First-principles data

Compound & Symmetry & System & Functional & Remark & Result & observed \\
\hline
YCu3Ga2 & Cmmm & Zn substituting for Cu (8-fold site), 1 in 18 & r2SCAN meta-GGA & - & electronic density of states near the Fermi level (within about 0.4 eV) 0.333 states/eV per atom & - \\
WYN3 & C2/m & (0 1 0)-oriented surface, 3.6 Å slab & r²SCAN+SOC & - & conduction band minimum below the vacuum level 4.12 eV & - \\
WTiB2 & Pmc2_1 & (0 1 0)-oriented surface, 4.5 Å slab & r²SCAN+SOC & - & computed band gap 0.00 eV & - \\
Ga4Rh5Mo & P4/mmm & - & r2SCAN meta-GGA & - & mean atomic volume 13.7 Å³/atom & - \\
PbLi2GeCl6 & R3 & - & r2SCAN meta-GGA & - & bulk modulus B 15 GPa & - \\
H2MnP2O7 & C2/c & Si_P center, 1 in every 8 substituted & r²SCAN+rVV10 & doubtful: it includes the strain energy of another functional's geometry & energy of substitution -1.05 eV & - \\
Pt3CoSc2Si4 & P-4m2 & As_Si center (site 3 of 3), 1 in every 16 substituted & HSE06 hybrid DFT & doubtful: it includes the strain energy of another functional's geometry & energy of substitution 0.49 eV & - \\
Nb & P63/mmc & V substituting for Nb (16-fold site), 1 in 36 & GGA-PBEsol & - & electronic density of states near the Fermi level (within about 0.4 eV) 0.867 states/eV per atom & - \\
rutile-type silica & - & Na_Si center, dopant: Na, 12.5% & HSE06 hybrid DFT & - & computed max. energy gap near E_F 4.915 eV; computed energy of the lowest unoccupied state relative to the highest occupied state 0.000 eV; net μ_spin per cell 2.999 Bohr magnetons; largest local magnetic moment (spin contribution) 0.438 Bohr magnetons & undoped SiO2 (P42/mnm): optical gap = 8.75 eV (single crystal, 290 K, optical absorption threshold) \\
SnAu2Ba & P6_3/mmc & - & TM & doubtful: it includes the strain energy of another functional's geometry & ΔE_f -0.52 eV atom⁻¹ & - \\
HgHI & P1 & atomically thin sheet, layer count 2 & HSE06+D3 & doubtful & conduction band minimum below the vacuum level 4.10 eV & - \\
Ru3Sc4Si & P4/mmm & - & r²SCAN+D3(BJ)-ATM & - & electronic density of states near the Fermi level (within about 0.4 eV) 0.488 states/eV per atom & - \\
InAg2ScO4 & P-3m1 & (11-20)-oriented surface, 8.1 Å slab & GGA-PBEsol & - & conduction band minimum below the vacuum level 4.09 eV & - \\
TiSe2O6 & R3 & - & r²SCAN+D3(BJ) & doubtful & cell parameter along the c axis 18.34 angstrom & - \\
RhCoCa3O6 & R-3c & v_Co⁰ center, relative to the pure elements, supercell of 44 atoms & r²SCAN+rVV10 & doubtful: it includes the strain energy of another functional's geometry & E_f 2.13 eV & - \\
NbHf2TiO8 & Cmm2 & Nb_Hf⁰ center (site 1 of 2), relative to the pure elements, supercell of 24 atoms & GGA-PBEsol & - & E_f 2.50 eV & - \\